Simulation summary

compound  space group  case  experiment  method  remark  result
V2Au  C2/m  -  -  SevenNet-0 (machine-learned potential)  -  lowest optical phonon at the zone centre (negative if imaginary) 92.13 cm⁻¹
C5H5ClIN  P2_1/m, monoclinic  -1.5% strain applied along the [001] axis  unstrained C5H5ClIN (P21/m): volume = 14.63 Å³/atom (295 K, diffraction)  rVV10  -  volume 13.8 Å³ per atom
SnCdSTe  Cm, monoclinic  -  -  PET-OMat-S (machine-learned potential)  without LO-TO splitting  highest zone-center phonon frequency 250 cm⁻¹
Sn2TiSe3S3  R3, rhombohedral  -  -  HSE06+D3(BJ)  -  calculated smallest direct gap 1.239 eV
XeC2O4F2  C2/m  -4.5% biaxial strain in the (100) plane, other dimensions held  -  HSE06+D3(BJ)  doubtful  hole mass (harmonic mean over directions) 4.593 m_e
HfAg2Cs2S4  C222, orthorhombic  -  -  DFT-PBEsol  -  volume 27.8 Å³ per atom
V2MoSi2  P4/mbm  on the lattice of Ta2MoSi2  -  DFT-PBEsol  -  elastic constant C33 149.8 GPa; elastic constant C44 82.62 GPa; Poisson's ratio (Hill average) 0.225; longitudinal speed of sound in a polycrystal 6.370 km/s; transverse speed of sound in a polycrystal 3.794 km/s; elastic Debye temperature 506.9 K
Cu8Ag  P-31m, trigonal  -0.5% strain applied along the [1-100] axis  -  GFN1-xTB (tight binding)  -  volume 14.5 Å³ per atom
CrCuRb2I6  P-3m1, trigonal  -  -  DFT-r2SCAN  -  net magnetic moment 0.30 μB per atom
In3AlGa2P3Sb3  P31m  -  -  DFT-r2SCAN  -  elastic constant C13 27.91 GPa; elastic constant C33 132.4 GPa; elastic constant C44 25.94 GPa; Poisson's ratio (Hill average) 0.268; Vickers hardness (empirical estimate) 5.020 GPa; longitudinal speed of sound in a polycrystal 4.619 km/s
NiPtFe3Mn  Pmm2, orthorhombic  -  -  DFT-PBEsol  doubtful  density 11.30 g/cm³; mean distance to the nearest neighbour 2.449 Å; lattice constant a 2.559 Å; lattice constant b 3.591 Å; lattice constant c 7.612 Å; mean distance from the Ni site to its 12 nearest neighbours 2.524 Å
ZrSiS4  I4_1/amd, tetragonal  P = 1 GPa  -  DFT-HSE06  -  calculated smallest direct gap 2.739 eV
CdMg2S2Te  Cmc2_1, orthorhombic  +1.5% isotropic strain within the (001) plane  -  PET-OMAD-S+D3(BJ) (machine-learned potential)  -  volume 25.6 Å³ per atom
PbNbO3  Pm-3m  -  -  DFT-r2SCAN  -  formation energy -2.22 eV per atom
NbV2Se4Te2  P-6m2, hexagonal  -  -  r²SCAN+rVV10  doubtful  formation energy -0.69 eV per atom
Pd2PtMg  P4/mmm, tetragonal  -  -  DFT-PBEsol  -  density of states within about 0.2 eV of the Fermi level 0.998 states/eV per atom; mean Fermi velocity 3.729 10⁵ m/s; shear modulus (Hill average) 60.53 GPa; Young's modulus (Hill average) 162.4 GPa; elastic constant C11 216.7 GPa; elastic constant C12 138.3 GPa
Rb2ZrBr5Cl  I4mm  -  -  DD-RSH-CAM  -  calculated smallest direct gap 5.492 eV
AlZr4  I4/mmm, tetragonal  -  -  PET-OMat-S (machine-learned potential)  -  bulk modulus 90 GPa
CaGeSeO6  P312, trigonal  -  -  TASK  -  mean electron effective mass 0.83 electron masses
CH4P2S  P21212  at 0.5 GPa  -  BEEF-vdW  -  calculated smallest direct gap 1.544 eV
AgPt2Ru3  Cm, monoclinic  -0.5% isotropic strain within the (001) plane  -  DFT-r2SCAN  -  longest distance from Pt to its first shell of neighbours 2.836 Å; strain normal to the (001) plane 0.377 %
AlCoPtMn  F-43m, cubic  -  -  HSE12s  without LO-TO splitting  highest zone-center phonon frequency 268 cm⁻¹
SrLi4As2  R-3m, rhombohedral  -  -  DFT-PBEsol  -  formation energy -0.87 eV per atom
Co7PdPt4  P-1, triclinic  -  -  DFT-PBEsol  -  density 14.40 g/cm³; mean distance to the nearest neighbour 2.530 Å; lattice constant a 5.183 Å; lattice constant b 5.775 Å; lattice constant c 5.854 Å; mean distance from the Co site to its 12 nearest neighbours 2.595 Å